- Co-Ga compound Co3Ga [Fm-3m]: RPA@PBEsol (remark: doubtful: it includes the strain energy of another functional's geometry) formation energy -0.13 eV/atom
- vanadium iridium nickel silicide V2IrNi2Si4 [P3m1], uniaxial [0001] strain of +2%: DFT (PBEsol) mean transverse strain -0.694 %
- Pd2CoNi4 [Imm2]: EAM (force field) (remark: without LO-TO splitting) highest zone-center phonon frequency 278 cm-1
- TaAsS [Immm]: r2SCAN+SOC density of states within about 0.2 eV of the Fermi level 0.564 states/eV per atom
- Ni3Te4 [C2/m]: r2SCAN meta-GGA density of states within about 0.2 eV of the Fermi level 0.564 states/eV per atom
- Y-Co-Zn compound YCoZn4 [F-43m]: MACE-MPA-0 (machine-learned potential) longitudinal speed of sound in a polycrystal 4.779 km/s, transverse speed of sound in a polycrystal 2.558 km/s, elastic Debye temperature 341.6 K
- zirconium ruthenium iron germanide ZrRuFeGe [F-43m]: r2SCAN meta-GGA formation energy -0.38 eV/atom
- ordered In0.6Ga0.2Al0.2Sb [Imm2]: r2SCAN meta-GGA formation energy -0.23 eV/atom
- hexalithium uranate [R-3m], biaxially strained by +3% in the (0001) plane: HSE06+BSE (remark: doubtful) binding energy of the lowest direct exciton 2.251 eV, energy of the lowest bright exciton 3.241 eV
- lanthanum dititanate [C2/m]: DFT (PBEsol) volume 16.2 Å³/atom; vs measured: La2Ti2O7 (P21): volume = 12.65 Å³/atom (diffraction)
- SrB2PtO6 [R-3], biaxially strained by -3.6% in the (0001) plane: mBJ hole mass (harmonic mean over directions) 3.382 m_e
- Ir-Pt compound Ir6Pt [C2/m]: HSE06 hybrid DFT elastic Debye temperature 433.6 K
- cadmium tin oxide Cd4SnO5 [I4/mmm]: DFT (PBEsol) formation energy -1.05 eV/atom
- Ta-V-Pt compound Ta5VPt2 [P-4m2]: r2SCAN meta-GGA net magnetic moment 0.12 μB/atom
- magnesium gold aluminum silicide Mg4Au8Al3Si [Pm-3m]: SevenNet-l3i5 (machine-learned potential) elastic constant C11 97.72 GPa, elastic constant C12 101.9 GPa, elastic constant C44 7.42 GPa
- beta-manganese monoboride, biaxially strained by +1.5% in the (010) plane: r2SCAN meta-GGA longest distance from B to its first shell of neighbours 1.795 Å, strain normal to the (010) plane -0.791 %
- Cd5ZnS5Te [P3m1]: DFT (PBEsol) lowest optical phonon at the zone centre (negative if imaginary) 19.79 cm⁻¹
- ordered BaMg2Zn0.5Cd0.5Cu [P4mm]: HSE06 hybrid DFT volume 26.5 Å³/atom
- Ni-Au compound Ni3Au [P63/mmc]: r2SCAN meta-GGA density 12.54 g/cm³, mean distance to the nearest neighbour 2.503 Å, lattice constant a 5.200 Å, lattice constant c 4.221 Å, mean distance from the Au site to its 12 nearest neighbours 2.618 Å
- carbon ditelluride [Pbcn], ε_biax = +1.6% in the (001) plane, all other strains zero: rVV10 energy relative to the unstrained cell 1.182 meV/atom, mean in-plane stress, positive in tension 0.335 GPa
- Cu2MnSnS4 [Fmm2]: SevenNet-0+D3(BJ) (machine-learned potential) formation energy -0.50 eV/atom
- Na3Ba3P2Bi [P-62m], under an applied pressure of 3 GPa: r2SCAN meta-GGA volume 28.5 Å³/atom
- cubic germanium(II) telluride, under an applied pressure of 4 GPa: optB86b-vdW volume 25.2 Å³/atom; vs measured: GeTe (Fm-3m) at ambient pressure: volume = 26.81 Å³/atom (diffraction)
- C12H10CuN12 [P-1], biaxially strained by -1.5% in the (001) plane: r2SCAN+D3(BJ) lattice constant a 6.161 Å, lattice constant b 6.991 Å, lattice constant c 9.285 Å, density 1.797 g/cm³, mean distance to the nearest neighbour 1.168 Å, shortest distance from H to its first shell of neighbours 1.009 Å